t-HfO2; DFT (PBEsol); theoretical density 10.63 g/cm3; average nearest-neighbor distance ⟨dNN⟩ 2.061 Å; unit cell dimension a 3.567 Å; unit-cell parameter c 5.166 Å; minimum distance from Hf to any other atom 2.061 Å; vs expt.: HfO2 (tetragonal, P42/nmc): density = 10.01 g/cm³ (theoretical density)
TiReS2Se2 (Pm), +1% biaxial strain in the (001) plane; DFT-LDA; density of states within about 0.4 eV of the Fermi energy 0.511 states/eV per atom
Ta2Li16N8O (R-3); MACE-MPA-0 (machine-learned potential); ΔHf -0.97 eV/atom
WTaN2 (Pmm2), (010) in-plane biaxial strain of +1%; PET-OMat-S (machine-learned potential); cell volume per atom 10.8 A^3/atom
GeSSe (C2); DFT-LDA; calculated E_gap 1.55 eV
MoN (P63/mmc), applied [11-20]–[1-100] shear of +4.5%; MACE-MPA-0 (machine-learned potential); E_strained − E_unstrained 12.32 meV atom⁻¹; tangential stress 8.773 GPa
InCu2ScO4 (P-3m1); MACE-MPA-0 (machine-learned potential); arithmetic mean of the Voigt and Reuss shear moduli 36.15 GPa; aggregate Young's modulus Y (VRH) 98.79 GPa; elastic stiffness c11 175.5 GPa; elastic stiffness c12 71.13 GPa; elastic stiffness c13 86.01 GPa; elastic stiffness c33 316.1 GPa
ThSi (Pm-3m); WC; calculated E_gap 0.00 eV
Pt4GeV (P-6m2), (0001) in-plane biaxial strain of +2.4%; r2SCAN meta-GGA; unit cell dimension a 4.458 Å; unit-cell parameter c 5.427 Å; theoretical density 16.07 g/cm3; average nearest-neighbor distance ⟨dNN⟩ 2.601 Å; shortest V–neighbor distance in the first coordination shell 2.574 Å; longest V bond length in the first coordination shell 2.896 Å
CoIrGe2 (P21); DFT (PBE); arithmetic mean of the Voigt and Reuss shear moduli 44.53 GPa; aggregate Young's modulus Y (VRH) 117.3 GPa
MoNi2P12 (C2/c); DFT (PBE); ΔHf -0.25 eV/atom
BN (P-6m2), (0001) in-plane biaxial strain of +3%; rev-vdW-DF2 (remark: doubtful); me* 0.83 m_e
AsGa2AlN4 (P-42m); DFT-LDA (remark: doubtful: it includes the strain energy of another functional's geometry); ΔHf -0.43 eV/atom
Sn2CdMgO6 (R3); DFT (PBEsol); calculated lowest direct bandgap 1.809 eV
ZrHfO4 (Cmmm); DFT (PBE) (remark: doubtful: it includes the strain energy of another functional's geometry); ΔHf -3.42 eV/atom
Ti2SSe3, ultrathin sheet, uniaxial ΔL/L0 = -1.5% along the in-plane direction orthogonal to a shortest lattice vector; DFT (PBE) (remark: doubtful); density of states within about 0.2 eV of the Fermi energy 0.271 states/eV per atom
TaNS (P21/c); HSE06 hybrid DFT; calculated E_gap 0.64 eV
TiHfO4 (Pc), (001) in-plane biaxial strain of -2.4%; DFT (PBEsol); E_strained − E_unstrained 13.81 meV atom⁻¹; avg. in-plane stress (+ = tension) -8.850 GPa
GeSiO4 (P-421m), (001) in-plane biaxial strain of +1%; DFT (PBEsol); direction-averaged hole mass mh (harmonic mean) 1.302 m_e; E_strained − E_unstrained 1.993 meV atom⁻¹; avg. in-plane stress (+ = tension) 4.095 GPa
Al2YScN4 (P2/m); DFT (PBE) (remark: doubtful: it includes the strain energy of another functional's geometry); ΔHf -1.31 eV/atom
Ni5CoIr2Si8 (Pm), +1% axial strain in the [010] direction; DFT (PBE); cell volume per atom 12.9 A^3/atom
L10 FeNi, +0.75% axial strain in the [001] direction; PET-OMat-S (machine-learned potential); E_strained − E_unstrained 0.341 meV atom⁻¹; axial stress under uniaxial loading (tensile positive) 1.296 GPa
Ru2GeSi (P21), +0.8% uniaxial strain along [010]; HSE06@PBE (remark: doubtful: the step to a band edge, which was taken from another method's bands, may not hold here); calculated lowest direct bandgap 0.348 eV; vs expt.: unstrained RuSi0.5Ge0.5 (alloy, P213): band gap = 0.2 eV (electrical transport)
MoWTe4 (P-6m2), pressurized to 4 GPa; rev-vdW-DF2; cell volume per atom 23.5 A^3/atom
β-SnS, -0.8% axial strain in the [001] direction; rev-vdW-DF2; longest S bond length in the first coordination shell 2.902 Å; strain averaged over the two transverse directions 0.241 %
Pb3Se2Te (C2/m), C2/m atomic arrangement; r2SCAN meta-GGA; ΔHf -0.61 eV/atom
GeSi4C (Imm2), +1% uniaxial strain along [001]; GFN1-xTB (tight binding); density of states within about 0.2 eV of the Fermi energy 0.041 states/eV per atom; E_strained − E_unstrained 0.645 meV atom⁻¹; axial stress under uniaxial loading (tensile positive) 1.028 GPa
VS2, ultrathin sheet, uniaxial ΔL/L0 = -3% along the in-plane direction orthogonal to a shortest lattice vector; DFT (PBEsol); work function Φ 5.96 eV
TmNi2B2C (I4/mmm), +3% shear strain between [001] and [100]; DFT (PBE); total magnetic moment per atom 0.24 μ_B/atom
IrPdRu2Si2 (P-6m2); DFT-LDA (remark: doubtful: it includes the strain energy of another functional's geometry); ΔHf -0.29 eV/atom
Al6P2As3Sb (Cm), +1.6% strain along the [001] axis, no transverse cell relaxation; HSE06 hybrid DFT; calculated E_gap 2.06 eV
K2MoCl3Br3 (R3m), -0.75% uniaxial strain along [0001]; PET-OMat-S (machine-learned potential); cell volume per atom 30.9 A^3/atom